- Ag3Zn2F7 (space group I4/mmm), at 16 GPa: optB88-vdW hole effective mass (harmonic mean over directions) 3.550 m_e
- Sr<sub>3</sub>MoO<sub>6</sub> (space group C2/m, monoclinic): evGW@r2SCAN calculated minimum direct band gap 4.790 eV, median optical transition energy 10.05 eV
- NbVS<sub>5</sub> (space group P4/nmm, tetragonal): PET-MAD-S 1.6 (machine-learned potential) (remark: without LO-TO splitting) highest Γ-point phonon frequency 522 1/cm
- MoO<sub>3</sub>-II: vdW-DF-C09 (remark: doubtful) electron effective mass m* 0.93 m_e
- SrCu (space group P6<sub>3</sub>/mmc, hexagonal): LAK density of states within about 0.2 eV of the Fermi energy 0.552 states/eV per atom
- Ag3Pd5 (space group Cm): HSE06 hybrid DFT calculated energy gap 0.00 eV
- Y2Zn2Tl (space group P4/mbm): r2SCAN meta-GGA atomic volume 22.8 Å^3/atom
- Ga<sub>6</sub>N<sub>4</sub>PAs (space group P3m1, trigonal): N12 Voigt–Reuss–Hill shear modulus 66.20 GPa, Young's modulus (Voigt–Reuss–Hill average) 168.3 GPa, elastic modulus C<sub>11</sub> 216.2 GPa, elastic modulus C<sub>12</sub> 66.42 GPa, elastic modulus C<sub>13</sub> 69.07 GPa, elastic modulus C<sub>33</sub> 269.6 GPa
- Na<sub>2</sub>La<sub>2</sub>NCl<sub>5</sub> (space group I4/mmm, tetragonal): r2SCAN-L (remark: doubtful: the gap is so narrow that the bands may be crossed or inverted) calculated minimum direct band gap 0.081 eV
- In<sub>2</sub>Al<sub>6</sub>AsPSb<sub>6</sub> (space group Cm, monoclinic), biaxial ε<sub>∥</sub> = -4.5%, (001) plane: HSE06 hybrid DFT calculated energy gap 0.47 eV
- Co<sub>2</sub>FeSi (space group Fm-3m, cubic), +3% [111] uniaxial strain, lateral dimensions fixed: MGGAC magnetic moment 1.50 μB per atom [experiment: unstrained Co2FeSi (L2_1, Fm-3m): saturation moment per atom 1.5 μB (ordered bulk samples)]
- Y<sub>4</sub>CoTe<sub>3</sub> (space group Cmmm, orthorhombic): DFT (PBEsol) atomic volume 26.7 Å^3/atom
- IrAlO<sub>4</sub> (space group I4<sub>1</sub>md, tetragonal), pressurized to 10 GPa: DFT (PBEsol) density of states within about 0.4 eV of the Fermi energy 0.309 states/eV per atom
- SrZnSi (space group Pnma): r2SCAN meta-GGA density of states within about 0.4 eV of the Fermi energy 0.148 states/eV per atom
- ZrTaNb (space group P3m1, trigonal): DFT (PBEsol) elastic modulus C<sub>13</sub> 115.4 GPa, elastic modulus C<sub>33</sub> 213.0 GPa, elastic modulus C<sub>44</sub> 46.00 GPa, isotropic Poisson ratio (VRH) 0.387, longitudinal wave velocity of the polycrystalline aggregate 4.336 km/s, S-wave velocity of the polycrystalline material 1.862 km/s
- CSe<sub>2</sub> (space group Cmce, orthorhombic): DFT-LDA (remark: doubtful: it relaxed to a cell whose proportions differ from the given one's by over 8%) E<sub>f</sub> 0.86 eV atom⁻¹
- rutile-type IrO<sub>2</sub>, [110]–[001] shear strain: +4.5%: PET-OMat-S (machine-learned potential) strain energy E<sub>s</sub> 7.068 meV/atom, shear component of the stress tensor 4.684 GPa
- SbGaO<sub>3</sub> (space group R3m, rhombohedral): r2SCAN meta-GGA electron effective mass m* 0.36 m_e
- MnGe (space group P6/mmm, hexagonal): BEEF-vdW calculated energy gap 0.00 eV [experiment: MnGe (P213): band gap 0 eV (a metal, no gap)]
- Sr<sub>2</sub>LaFe<sub>3</sub>O<sub>9</sub> (space group P-3m1, trigonal): r2SCAN meta-GGA calculated energy gap 0.00 eV
- C<sub>6</sub>H<sub>2</sub>Ga<sub>2</sub>Cl<sub>2</sub>O<sub>4</sub> (space group P-1, triclinic): r2SCAN+D3(BJ) atomic volume 12.9 Å^3/atom
- In<sub>2</sub>STe<sub>2</sub> (space group Imm2, orthorhombic): PET-OMAD-S (machine-learned potential) atomic volume 31.7 Å^3/atom
- Hg<sub>3</sub>S<sub>2</sub>Se (space group P6<sub>3</sub>mc, hexagonal): PET-OMat-S (machine-learned potential) elastic modulus C<sub>44</sub> 13.64 GPa, isotropic Poisson ratio (VRH) 0.348, longitudinal wave velocity of the polycrystalline aggregate 2.998 km/s, S-wave velocity of the polycrystalline material 1.448 km/s, elastic-constant Debye temperature T<sub>D</sub> 159.1 K
- CoZr<sub>4</sub>N<sub>5</sub> (space group I4/m, tetragonal), AFM, alternating (110) planes: r2SCAN meta-GGA D<sub>calc</sub> 7.019 g/cc, average nearest-neighbor distance 2.233 Å
- C16H10ZnN4S4 (space group C2), +2% biaxial strain in the (010) plane, other dimensions held: HSE06+D3(BJ) (remark: doubtful) electron effective mass m* 2.59 m_e
- triclinic Sn₂SSeTe₂ (space group #1): B3PW91 (remark: doubtful: it includes the strain energy of another functional's geometry) energy per atom referenced to the C2-ordered phase with 100% unlike pairs 5.039 meV/atom
- SrPdNi<sub>4</sub> (space group P-6m2, hexagonal): DFT (PBEsol) atomic volume 14.8 Å^3/atom
- BiTaSe<sub>4</sub> (space group C2/m, monoclinic): rev-vdW-DF2 atomic volume 26.2 Å^3/atom
- Zr3NbAl2C2 (space group P-3m1): DFT (PBEsol) E<sub>f</sub> -0.67 eV atom⁻¹
- InAlPAs (space group Pmm2, orthorhombic), pressurized to 1.5 GPa: DFT (PBEsol) (remark: doubtful) one-third of the trace of the high-frequency dielectric tensor 10.45, isotropically averaged refractive index n(λ → ∞) 3.232
- MgHg<sub>4</sub>SeTe<sub>4</sub> (space group Imm2, orthorhombic): r2SCAN meta-GGA D<sub>calc</sub> 6.989 g/cc, average nearest-neighbor distance 2.758 Å, a 4.578 Å, unit-cell edge length b 22.84 Å, c 6.436 Å, average nearest-neighbor distance at the 4-coordinate Mg site 2.719 Å
- Cs<sub>2</sub>Ag<sub>3</sub>I<sub>2</sub>Br<sub>3</sub> (space group C2/m, monoclinic): DFT-LDA electron effective mass m* 0.29 m_e